Calculated properties

formula	symmetry	system	functional	remark	result	expt.
hafnium zirconate	Pc, monoclinic	+2% equibiaxial strain in (010), other strain components zero	PBEsol	-	⟨dNN⟩ 2.080 Å; min. Hf–1NN distance 2.049 Å; maximum first-shell bond length around hafnium 2.275 Å	-
arsenic	Cmce, orthorhombic	under an applied pressure of 2 GPa	PBE+D3(BJ)	without LO-TO splitting	maximum zone-center phonon frequency (no LO-TO splitting) 251 cm^-1	As (Cmce) at ambient pressure: highest zone-centre phonon 254.5 cm⁻¹ (295 K, Raman)
Al2 La1 O6 Y1	P4/mmm, tetragonal	-	PBE	-	ΔHf -3.21 eV atom⁻¹	-
C1 Nb1 Ta1	P3m1, trigonal	-	LDA	-	mean atomic volume 13.5 Å3/atom	-
Br4 Cl1 Na5	I4/mmm, tetragonal	-	PBE	doubtful	mh* (harmonic average over directions) 1.253 m_e	-
gallium monotelluride	P6₃mc, hexagonal	-	PET-MAD-S 1.6+D3(BJ) (machine-learned potential)	-	mean atomic volume 30.2 Å3/atom	GaTe (C2/m): volume 29.94 Å³/atom (diffraction)
wurtzite AlSb	P63mc	-	GW (G0W0 from PBEsol)	-	calculated minimum direct energy gap 1.666 eV	AlSb (F-43m): smallest direct gap 2.22 eV (single crystal, 300 K, p-type, electroreflectance)
SnSi9	I-4	-	PBEsol	-	calculated VBM–CBM gap 0.47 eV	-
Hf1 O6 Sr2 Ti1	Amm2, orthorhombic	(001) plane strained biaxially by +2%	SevenNet-0 (machine-learned potential)	-	ΔE vs. the undeformed cell 9.595 meV/atom; average in-plane normal stress (+ tensile, − compressive) 5.575 GPa	-
Fe1 Na1 O6 Sn2	C2/c, monoclinic	(001) plane strained biaxially by -0.8%	r²SCAN	not the ground state	conduction-band effective mass 2.20 m_e	-
Ge2 Si3 Sn1	P3m1, trigonal	(10-10) plane strained biaxially by +1.2%	LAK	-	electronic DOS in a window of about ±0.2 eV centered on the Fermi energy 0.026 states/eV per atom	-
hafnium monosilicide	Cmmm, orthorhombic	-	revPBE	-	electronic DOS in a window of about ±0.2 eV centered on the Fermi energy 0.467 states/eV per atom; ⟨vF⟩ 5.015 10⁵ m/s	-
trigermanium tetranitride	I-43d, cubic	(111) plane strained biaxially by +1.5%	PBE	-	mh* (harmonic average over directions) 1.452 m_e	-
Na2BiNbO6	R3	on the lattice of Na2TaNbO6	PBEsol	-	static relative permittivity 45.0	-
NiAs-type MoN	P63/mmc	-1% biaxial strain in the (0001) plane	PET-OMAD-S (machine-learned potential)	-	ΔE vs. the undeformed cell 3.636 meV/atom; average in-plane normal stress (+ tensile, − compressive) -6.072 GPa	-
zinc-blende SiGe	F-43m	-	HSE06	-	calculated VBM–CBM gap 1.20 eV	Si0.5Ge0.5 (alloy, amorphous): optical gap 1.43 eV (film, hydrogenated a-Si,Ge:H, about 50 at.% Ge, magnetron sputtered, Tauc plot)